| compound | space group | case | functional | remark | result | measured |
|---|---|---|---|---|---|---|
| 3C-AlN | - | (110) surface plane, 9.3 Å slab | DFT (LDA) | - | surface energy per unit area 2.62 J m-2 | - |
| AgNi7 | No. 225 | neutral antisite Ag on the Ni sublattice (next to 2 Ag and 10 Ni), 32 atoms/cell | DFT (r2SCAN) | - | mean outward relaxation of the nearest neighbours around the defect 0.070 Å; maximum atomic displacement in the host lattice 0.079 Å | - |
| GaAlP2 | P-4m2 | (100) surface, 17.5 Å film | DFT (PBE) | - | electron affinity (EA) 4.34 eV | - |
| Hf2O8TiV | No. 6 | P atom occupying an O lattice site (site 3 of 8), sublattice concentration 1/16 | WC | - | net spin magnetisation per cell 1 Bohr magnetons; largest atomic spin magnetic moment 0.859 Bohr magnetons | - |
| In3PAsSb | P3m1 | (11-20) surface, 8.7 Å film | HSE03 | - | theoretical minimum direct energy gap 1.376 eV | - |
| PtSe3TeTi | - | two-dimensional (2D) nanosheet | WC | doubtful | density of states N(E) averaged over approximately EF ± 0.4 eV 0.235 states/eV per atom | - |
| NaSb | No. 14 | neutral vacant Sb site (site 2 of 2), 32-atom cell, Sb-rich growth conditions | DFT (r2SCAN) | - | formation enthalpy 1.21 eV | - |
| Cd2ZnS2Se | I-4m2 | (100) surface, 6.1 Å film | PET-OMat-S (machine-learned potential) | - | surface energy per unit area 0.35 J m-2 | - |
| TiNbSi4 | Amm2 | neutral Nb-on-Ti antisite, 30-atom cell | r²SCAN+SOC | - | density of states N(E) averaged over approximately EF ± 0.4 eV 0.385 states/eV per atom | - |
| GaInTe2 | No. 23 | - | DFT (LDA) | doubtful: it includes the strain energy of another functional's geometry | formation energy per atom -0.17 eV atom⁻¹ | - |
| Ga4STe3 | No. 156 | Bi atom occupying a S lattice site, sublattice concentration 1/4 | PBE+D3(BJ) | - | unit-cell edge length a 4.013 Å; unit cell dimension c 16.39 Å; average bond length at the dopant site (3 nearest neighbors) 2.714 Å; relative change in volume per atom 2.068 % | - |
| Al5CuMoW | No. 123 | - | DFT (PBE) | - | density of states N(E) averaged over approximately EF ± 0.4 eV 0.186 states/eV per atom | - |
| ThCr2Si2-type As2BaPd2 | - | (100) surface plane, 4.5 Å slab | PW91 | - | WF 3.15 eV | - |
| S2Se2TiZr | No. 156 | - | GFN1-xTB (tight binding) | - | density of states N(E) averaged over approximately EF ± 0.4 eV 0.637 states/eV per atom | - |
| GaAl2Sb3 | P3m1 | - | HSE06@PBE | - | theoretical band gap Eg 0.96 eV | - |
| IrNi4PdSi8Zr2 | No. 6 | - | SCAN | doubtful: it includes the strain energy of another functional's geometry | formation energy per atom -0.54 eV atom⁻¹ | - |
| LiNa3O2 | No. 224 | - | DFT (PBEsol) | - | effective mass of electrons 0.37 m_0 | - |
| As2BaCr2 | No. 139 | (101) surface plane, 3.8 Å slab | DFT (r2SCAN) | not the ground state | theoretical band gap Eg 0.00 eV | bulk As2BaCr2 (I4/mmm): band gap 0 eV (a metal, no gap) |
| B20 CoGe | P213 | (001) surface, 9.1 Å film | DFT (PBEsol) | - | surface energy per unit area 1.60 J m-2 | - |
| Ge7Sn | No. 156 | Bi atom occupying a Sn lattice site, sublattice concentration 1/4 | DFT (LDA) | - | theoretical highest occupied to lowest unoccupied eigenvalue gap 0.000 eV | - |
| Li2NbO6Sb | No. 148 | neutral vacant Sb site, 40-atom cell, chemical potentials of the pure elements | DFT (PBE) | doubtful: the cells may differ in a second way, such as a distortion that only some of them made, so their differences needn't come from the stated change | formation enthalpy 11.70 eV | - |
| Ge2Si | No. 156 | neutral vacant Si site (site 4 of 4), 36-atom cell, Si-rich growth conditions | DFT (r2SCAN) | doubtful: it includes the strain energy of another functional's geometry | formation enthalpy 2.76 eV | - |
| AlSb | - | neutral vacant Sb site, 32 atoms/cell | DFT (PBE) | doubtful | net spin magnetisation per cell 0.330 Bohr magnetons; largest atomic spin magnetic moment 0.051 Bohr magnetons | - |
| CoCuSi4 | No. 166 | - | MACE-MPA-0 (machine-learned potential) | - | lowest optical phonon frequency at Γ (imaginary shown as negative) 52.24 cm^-1 | - |
| In2Se4Zn | No. 82 | - | PET-OMat-S+D3(BJ) (machine-learned potential) | - | V/N 26.7 A^3/atom | volume 26.60 Å³/atom (diffraction) |
| AgCuHf4 | No. 12 | (100) surface plane, 11.3 Å slab | PET-MAD-S 1.6 (machine-learned potential) | - | surface energy per unit area 2.73 J m-2 | - |
| CdMgTe2 | No. 160 | (11-20) surface plane, 9.2 Å slab | PBE+D4 | - | VBM depth below vacuum 5.55 eV | - |
| BFe2 | No. 140 | - | DFT (PBEsol) | - | unit-cell edge length a 4.987 Å; unit cell dimension c 4.159 Å; density ρ 7.865 g cm⁻³; ⟨dNN⟩ 2.115 Å; minimum interatomic distance 2.079 Å | a = 5.11 Å, density 7.336 g/cm³ (X-ray) |
| InMnPd2Rh2 | No. 6 | - | MACE-MPA-0 (machine-learned potential) | - | bulk modulus B 144 GPa | - |
| Ti | No. 65 | Sc on a lattice site (14-fold site), biaxial ε∥ = +3% on (10-10), doping level 1/36 | DFT (PBE) | - | unit-cell edge length a 4.717 Å; cell parameter along the b axis 7.810 Å; unit cell dimension c 2.916 Å; average bond length at the dopant site (14 nearest neighbors) 3.057 Å; relative change in volume per atom 0.465 % | - |
| GaIn5Se3Te3 | - | two-dimensional (2D) nanosheet | DFT (r2SCAN) | - | electron affinity (EA) 4.02 eV | - |
| AlAsB2P2 | No. 8 | +3% biaxial strain in the (10-10) plane, indexed on the ordered cell | DFT (PBEsol) | - | unit-cell edge length a 5.680 Å; cell parameter along the b axis 3.445 Å; unit cell dimension c 9.250 Å | - |